Simulation summary

[DFT (r2SCAN)] Cr3S4-type FeTi2S4 (space group #12): mean atomic volume = 16.9 A^3/atom
[r²SCAN+U] CoPtRh2O6 (space group #146): mean atomic volume = 10.7 A^3/atom
[r²SCAN+U] Cs2Co2O5 (space group #12): mean atomic volume = 19.3 A^3/atom
[DFT-PBE] LaIrB (space group #198): mean atomic volume = 18.1 A^3/atom
[DFT (r2SCAN)] ZrBe2 (space group P42/mmc): mean atomic volume = 13.7 A^3/atom
[r²SCAN+rVV10] Sc(OH)3 (space group R-3): mean atomic volume = 8.6 A^3/atom
[DFT-PBE] HfMoSi (space group #62), spin polarization neglected: mean atomic volume = 16.6 A^3/atom
[DFT-PBE] Sr2Mn2N3 (space group #15): mean atomic volume = 17.7 A^3/atom
[r²SCAN+U] Ra2CoPoO6 (space group #225): mean atomic volume = 14.9 A^3/atom
[DFT (r2SCAN)] La2InSn2 (space group #71): mean atomic volume = 30.6 A^3/atom
[DFT (r2SCAN)] RbNaLi4Sb2 (space group #166): mean atomic volume = 24.7 A^3/atom
[r²SCAN+U+rVV10] hexagonal RbMnCl3: mean atomic volume = 25.9 A^3/atom
[DFT (r2SCAN)] α-Li3BO3: mean atomic volume = 8.8 A^3/atom [expt.: volume = 8.74 Å³/atom (diffraction)]
[HSE06+D3] Tl2Hg3Se3S (space group #9): mean atomic volume = 26.1 A^3/atom
[r²SCAN+rVV10] K3AgBr4 (space group Pm-3m): mean atomic volume = 31.6 A^3/atom
[DFT (r2SCAN)] Ir5In12 (space group P4/mmm): mean atomic volume = 22.2 A^3/atom
[DFT (r2SCAN)] Li3IrO4 (space group #65): mean atomic volume = 9.0 A^3/atom
[r²SCANh] fluorite-type RhH2: mean atomic volume = 6.7 A^3/atom
[DFT (r2SCAN)] Zr2Co (space group #140): mean atomic volume = 18.6 A^3/atom [expt.: volume = 18.62 Å³/atom (diffraction)]
[DFT-PBE] CsCr2F6 (space group Fd-3m): mean atomic volume = 16.6 A^3/atom
[DFT (r2SCAN)] Ti4Re3Cu (space group #229): mean atomic volume = 14.8 A^3/atom
[r²SCAN+U] Na2Mn5Ge2O10 (space group C2): mean atomic volume = 13.8 A^3/atom
[r²SCAN+D4] SbSF (space group Cmc21): mean atomic volume = 20.8 A^3/atom
[DFT-PBE] ScCuAl (space group #63): mean atomic volume = 16.5 A^3/atom
[r²SCAN+U] Ac2NiTcO6 (space group #127): mean atomic volume = 12.9 A^3/atom
[DFT (r2SCAN)] Nb9B2C8 (space group R-3m): mean atomic volume = 10.9 A^3/atom
[r²SCAN+rVV10] CsV2F7 (space group #63): mean atomic volume = 15.6 A^3/atom
[DFT-PBE] IrGa (space group #198): mean atomic volume = 14.8 A^3/atom [expt.: IrGa (Pm-3m): volume = 13.55 Å³/atom (diffraction)]
[DFT (r2SCAN)] CaFe2Ge2 (space group #139): mean atomic volume = 17.0 A^3/atom
[r²SCAN+D4] LiAsTeS (space group #8): mean atomic volume = 23.5 A^3/atom
[r²SCAN+rVV10] YAgTe2 (space group P3m1): mean atomic volume = 31.3 A^3/atom
[DFT (r2SCAN)] CsSbF6 (space group #148): mean atomic volume = 18.1 A^3/atom [expt.: volume = 18.62 Å³/atom (diffraction)]